Calculations on Mg2ZnO3 in P-3m1 with B3LYP yield a calculated energy band gap of 5.38 eV.
With HSE06@PBE, we obtain for Ga3AsP2O12 in C2 ((100) biaxial strain, ε = +1.6%) a calculated energy band gap of 5.89 eV.
Calculations on PdCuSn8 in C222 with TPSS yield a calculated energy band gap of 0.00 eV.
With PW91, we obtain for MgCd4ZnS6 in P3m1 a calculated energy band gap of 1.37 eV.
With HSE06@PBE, we obtain for Sn2GeSiO8 in C2 a calculated energy band gap of 4.37 eV.
With DFT (r2SCAN), we obtain for Pt3Pd3GeSi2 in P-62m ((0001) biaxial strain, ε = +2.4%) a calculated energy band gap of 0.00 eV.
With HSEsol, we obtain for LaScO3 in R-3c (at 2 GPa) a calculated energy band gap of 5.80 eV. When LaScO3 (Pnma) at ambient pressure is measured, the band gap is 6.0 eV (onset of optical conductivity).
With DFT (PBE), we obtain for YScIn2N4 in Cm (+4.5% shear strain between [001] and [010]) a calculated energy band gap of 1.13 eV.
With revPBE, we obtain for cubic BaTiO3 in Pm-3m a calculated energy band gap of 1.78 eV. When BaTiO3 (Pm-3m) is measured, the band gap is 3.41 eV (thermal gap from high-temperature equilibrium conductivity (above 600 C), conductivity minimum vs PO2).
Calculations on GaAlN2 in P3m1 (P3m1 ordering, 17% unlike pairs) with r2SCAN+D3(BJ) yield a calculated energy band gap of 3.08 eV.
With GW (G₀W₀@PBE), we obtain for In2GaAlP2As2 in Pm a calculated energy band gap of 1.05 eV.
With GLLB-SC, we obtain for a nanosheet of PbZnTe2 a calculated energy band gap of 1.89 eV.
Calculations on Pd2Se3S in Pc with DFT (PBE) yield a calculated energy band gap of 0.00 eV.
Calculations on BN in P-6m2 with GW (G₀W₀@LDA) yield a calculated energy band gap of 5.84 eV. Experiment gives it an optical gap of 6.04 eV (deep-UV cryogenic micro-photoluminescence of the exciton).
Calculations on Hf3SnO8 in P-43m with GLLB-SC yield a calculated energy band gap of 6.83 eV.
With PBE+D3(BJ), we obtain for ZrCl4 in P2/c ([100] axis strained by +2.4%, remaining dimensions unchanged) a calculated energy band gap of 3.61 eV.
With PBEsol0, we obtain for Sr2ZrTiO6 in Amm2 a calculated energy band gap of 5.11 eV.
With DFT (r2SCAN), we obtain for Al8As7Sb in Pm (uniaxial strain ε = +2.4% along [010]) a calculated energy band gap of 1.55 eV.
With DFT (r2SCAN), we obtain for PbV2O6 in Pnma a calculated energy band gap of 2.21 eV. In experiments on PbV2O6 (Pnma), the band gap is 2.6 eV.
Calculations on TaC in F-43m with DFT (LDA) yield a calculated energy band gap of 0.00 eV.
Calculations on TiTaWN3 in Pm with DFT (LDA) yield a calculated energy band gap of 0.00 eV.
Calculations on WSeTe in P63mc with HSE06@PBE yield a calculated energy band gap of 1.21 eV.
Calculations on Rb2AgInF6 in Fm-3m (same cell size and shape as Cs2AgInF6) with DFT (r2SCAN) yield a calculated energy band gap of 2.40 eV.
Calculations on K4HF3 in P4/mmm with DFT (PBEsol) yield a calculated energy band gap of 3.58 eV.
With HSE03, we obtain for ScInN2 in R-3m (uniaxial strain ε = -1.5% along [0001]) a calculated energy band gap of 3.00 eV.
With HSEsol, we obtain for Cd2SeTe in P-4m2 a calculated energy band gap of 1.24 eV.
With DFT (PBEsol), we obtain for NbReS2Te2 in Pm a calculated energy band gap of 0.00 eV.
With PBE0@PBE, we obtain for LaLuO3 in P-3m1 (at 1.5 GPa) a calculated energy band gap of 6.15 eV. Experiment gives LaLuO3 (perovskite, Pnma) at ambient pressure an optical gap of 5.6 eV.
Calculations on 4H-SiC ((0001) biaxial strain, ε = +1.2%) with GW (G₀W₀@PBE) yield a calculated energy band gap of 3.10 eV. In experiments on unstrained SiC (4H, P63mc), the band gap is 3.25 eV (indirect).
With hybrid DFT (HSE06), we obtain for BeGeF4 in Pnma a calculated energy band gap of 6.64 eV.
Calculations on Ti2CN in Cmmm (+3% shear strain between [100] and [010]) with DFT (PBEsol) yield a calculated energy band gap of 0.00 eV.
Calculations on LaCuOS in P4/nmm with GW (G₀W₀@PBE) yield a calculated energy band gap of 2.79 eV. Experiment gives it a band gap of 3.1 eV.